Experiment gives NdGaO3 (Pnma) a = 3.851 Å (perovskite, pseudocubic one-formula cell, on the paper's own axes). When orthorhombic NdGaO3 is calculated with PBEsol, the lattice constant a is 5.530 Å, the b lattice parameter is 7.703 Å and the cell length c is 5.411 Å.

When monoclinic CaAlSiN3 (Cc, no. 9) is calculated with r²SCAN-L, the lattice constant a is 9.839 Å, the b lattice parameter is 5.642 Å, the cell length c is 5.035 Å and the lattice angle β is 90.13 degrees.

Experimentally, TiFe (Pm-3m) has a = 2.976 Å. When TiFe (Pm-3m) is calculated with LAK, the lattice constant a is 3.094 Å.

When monoclinic Eu2O2(SO4) (C2/c, no. 15) is calculated with BEEF-vdW, the lattice constant a is 13.963 Å, the b lattice parameter is 4.290 Å, the cell length c is 8.356 Å and the lattice angle β is 107.86 degrees.

In experiments on SrCrO4 (P21/c), a = 7.065, b = 7.376, c = 6.741 Å (monazite-type, P21/n setting, powder XRD, on the paper's own axes). We ran PBE0 on monoclinic SrCrO4 and found that its lattice constant a is 6.753 Å, its b lattice parameter is 7.414 Å, its cell length c is 8.603 Å and its lattice angle β is 126.18 degrees.

When monoclinic Tl2Hg3Se4 (C2/c, no. 15) is calculated with r²SCANh, the lattice constant a is 12.277 Å, the b lattice parameter is 6.943 Å, the cell length c is 13.687 Å and the lattice angle β is 115.23 degrees.

Experimentally, Cs3Sb2I9 (P-3m1) has a = 8.407, c = 10.399 Å (layered polymorph, 300 K, powder XRD). We ran BEEF-vdW on Cs3Sb2I9 (P-3m1) and found that its lattice constant a is 8.765 Å and its cell length c is 10.781 Å.

When Ba2YCu4O8 (Cmmm) is measured, a = 3.869, b = 27.201, c = 3.839 Å (diffraction, on the paper's own axes). When orthorhombic Ba2YCu4O8 (Cmmm, no. 65) is calculated with PBE+D3, the lattice constant a is 3.877 Å, the b lattice parameter is 27.095 Å and the cell length c is 3.842 Å.

In experiments on FeNi3 (Pm-3m), a = 3.54 Å (L1_2). We ran r²SCANh on L12 FeNi3 and found that its lattice constant a is 3.527 Å.

We ran MS2 on cubic RbBH4 (F-43m, no. 216) and found that its lattice constant a is 6.915 Å.

Measurements on NaYbS2 (R-3m) find a = 3.895, c = 19.831 Å (rhombohedral alpha-NaFeO2 delafossite, hexagonal setting, X-ray diffraction). When NaYbS2 (R-3m) is calculated with r2SCAN, the lattice constant a is 3.950 Å and the cell length c is 19.530 Å.

In experiments on Yb (Fm-3m), a = 5.46 Å (fcc, 298 K). We ran rVV10 on cubic Yb (Fm-3m, no. 225) and found that its lattice constant a is 5.107 Å.

Experiment gives CsAuCl3 (I4/mmm) a = 7.495, c = 10.88 Å (tetragonal distorted perovskite, powder X-ray diffraction). When tetragonal CsAuCl3 perovskite (I4/mmm, no. 139) is calculated with HSE06, the lattice constant a is 7.639 Å and the cell length c is 11.138 Å.

Measurements on BaRuO3 (R-3m) find a = 5.747, c = 21.602 Å (9R). When 9R-BaRuO3 is calculated with revPBE, the lattice constant a is 5.845 Å and the cell length c is 22.037 Å.

When monoclinic Ba2B6O9(OH)4 (P2_1, no. 4) is calculated with r²SCAN+rVV10, the lattice constant a is 6.787 Å, the b lattice parameter is 8.690 Å, the cell length c is 8.405 Å and the lattice angle β is 100.58 degrees.

Experiment gives LiTaO3 (R3c) a = 5.153, c = 13.755 Å (rhombohedral). We ran HSEsol on ferroelectric LiTaO3 (R3c, no. 161) and found that its lattice constant a is 5.102 Å and its cell length c is 13.692 Å.

Experimentally, Lu5Si3 (P63/mcm) has a = 8.21 Å. We ran BEEF-vdW on hexagonal Lu5Si3 (P6_3/mcm, no. 193) and found that its lattice constant a is 8.219 Å and its cell length c is 6.148 Å.

Measurements on Mg2Si (Fm-3m) find a = 6.351 Å. When Mg2Si (Fm-3m) is calculated with HSE06+D3, the lattice constant a is 6.232 Å.

Experiment gives BaSe (Fm-3m) a = 6.59 Å (rock salt). When rock-salt BaSe is calculated with r²SCAN+rVV10, the lattice constant a is 6.608 Å.

Experiment gives Na2Te (Fm-3m) a = 7.329 Å (antifluorite). We ran BLYP on Na2Te (Fm-3m) and found that its lattice constant a is 7.415 Å.

Measurements on YF3 (Pnma) find a = 6.367, b = 6.858, c = 4.393 Å (orthorhombic beta-YF3 type, 293 K, Pnma setting, X-ray diffraction, on the paper's own axes). We ran vdW-DF3-opt2 on β-YF3 and found that its lattice constant a is 6.381 Å, its b lattice parameter is 6.870 Å and its cell length c is 4.376 Å.

In experiments on PbMoO4 (I41/a), a = 5.42, c = 12.1 Å (wulfenite). When wulfenite (PbMoO4) (I41/a) is calculated with HSE06, the lattice constant a is 5.462 Å and the cell length c is 12.172 Å.

As measured, Be3Al2Si6O18 (P6/mcc) has a = 9.215 Å (beryl, 298 K, X-ray diffraction). When hexagonal Be3Al2Si6O18 (P6/mcc, no. 192) is calculated with PBE, the lattice constant a is 9.305 Å and the cell length c is 9.278 Å.

Experimentally, FeSe (P4/nmm) has a = 3.762 Å (tetragonal). We ran BLYP on tetragonal FeSe (remark: it relaxed far from the starting structure) and found that its lattice constant a is 3.859 Å and its cell length c is 12.250 Å.